| Formula | Symmetry | Case | measured | Method | Remark | Result |
|---|---|---|---|---|---|---|
| magnesium zinc oxide (Mg3Zn2O5) | C2/m | neutral O-site vacancy (VO) (next to 2 Mg and 4 Zn), 30-atom supercell, referenced to the pure elements | - | MACE-MPA-0+D3(BJ) (machine-learned potential) | - | E_form 5.52 eV |
| CdI2-type hafnium disulfide | - | 2D sheet, number of layers: 2 | - | DFT-HSE06 | - | CBM depth below vacuum 4.95 eV |
| In4AlAs4Sb | I-4 | - | - | PBE+D3(BJ) | - | average volume per atom 28.3 Å^3/atom |
| GaInAsSb(11-20) slab | P3m1 | 6.6 Å slab | - | DFT-PBEsol | - | theoretical minimum direct band gap 1.095 eV |
| wilkmanite (trinickel tetraselenide) | - | (001)-oriented surface, 5.3 Å slab | - | PW91 | - | electronic DOS in a window of about ±0.2 eV centered on the Fermi energy 0.972 states/eV per atom |
| nickel disilicide (NiSi2) | Fm-3m | (111)-oriented surface, 18.7 Å slab | - | RPBE | - | electronic DOS in a window of about ±0.2 eV centered on the Fermi energy 0.306 states/eV per atom |
| TiMoS2Te2 | P3m1 | - | - | DFT (LDA) | - | electronic DOS in a window of about ±0.4 eV centered on the Fermi energy 0.454 states/eV per atom |
| intermetallic IrCo2Ni3Al6 | Fmmm | Cu incorporated on the Ni sublattice (CuNi) (8-fold site), sublattice concentration 1/6 | - | revTPSS | - | electronic DOS in a window of about ±0.4 eV centered on the Fermi energy 0.450 states/eV per atom; spin polarisation in the vicinity of the Fermi level -11.92 % |
| VMo3Te4S4 | Pm | - | - | r2SCAN+D3(BJ) | - | ρ 6.337 g/cm^3; ⟨d_NN⟩ 2.499 angstrom; lattice parameter a 5.993 angstrom; b 3.264 angstrom; lattice constant c 13.12 angstrom; conventional unit cell angle β 93.75 ° |
| hcp yttrium(10-10) slab | - | 12.5 Å slab | Y (hcp, P63/mmc): work function = 3.1 eV (polycrystal) | DFT-r2SCAN | - | work function φ 3.38 eV |
| tungsten molybdenum nitride (WMo3N4) | Fmm2 | O incorporated on the N sublattice (ON) (next to 5 Mo and 1 W), sublattice concentration 1/12 | - | DFT-PBEsol | - | electronic DOS in a window of about ±0.4 eV centered on the Fermi energy 0.534 states/eV per atom |
| intermetallic NiCuAl(11-20) slab | P3m1 | 4.0 Å slab | - | DFT-PBE | doubtful: it includes the strain energy of another functional's geometry | surface energy γ 1.85 J/m2 |
| intermetallic Au4SnBi | R3 | Pb incorporated on the Bi sublattice (PbBi), sublattice concentration 1/4 | - | DFT-PBEsol | - | electronic DOS in a window of about ±0.4 eV centered on the Fermi energy 0.336 states/eV per atom |
| KHgSb | P63/mmc | neutral K vacancy, 24-atom cell, from the pure elements | - | DFT-PBE | doubtful | E_form 2.48 eV |
| intermetallic RhPbBi(010) slab | Ima2 | 10.1 Å slab | - | revPBE | - | theoretical energy gap 0.00 eV |
| fcc aluminum | - | - | volume = 16.41 Å³/atom (diffraction) | SevenNet-0 (machine-learned potential) | - | average volume per atom 16.5 Å^3/atom |